DFT results

Pm-3m FeRh(110) on C2/m SrBi2O4(100) by r2SCAN+rVV10 with HSE06 band edges (remark: this method failed a lab check: a barrier's change between two metals on one substrate) → electron barrier 0.979 eV, hole barrier 2.55 eV
2D heterostructure LaOCl/ZrSe<sub>2</sub> by r2SCAN+rVV10 with HSE06 band edges → electron barrier from the lower sheet into the upper 2.77 eV
film of Cu<sub>6</sub>Sn<sub>5</sub> (001) on SrO (100) by r2SCAN+rVV10 → shortest distance across 1.95 Å, interface dipole 2.56 eV
film of Mg (0001) on InP (111)B by r2SCAN+rVV10 → shortest distance across 2.54 Å, interface dipole -1.53 eV
sphalerite zinc telluride by r2SCAN+rVV10 → volume 28.1 Å³/atom [observed: volume = 28.08 Å³/atom (diffraction)]
Fm-3m Pt(110) on P-3m1 ThCu2P2(0001) by r2SCAN+rVV10 with HSE06 band edges (remark: this method failed a lab check: a barrier's change between two metals on one substrate) → electron barrier -0.00839 eV, hole barrier 0.358 eV
P63/mmc Cr2AlC(0001) on Fm-3m HfO2(111) by r2SCAN+rVV10 → shortest distance across 2.00 Å, interface dipole 0.807 eV
I4/mmm Bi2O2Se(112) on P63/mmc K3As(0001), fit 2 by r2SCAN+rVV10 with HSE06 band edges → valence offset (film less substrate) -0.714 eV, conduction offset (film less substrate) -0.494 eV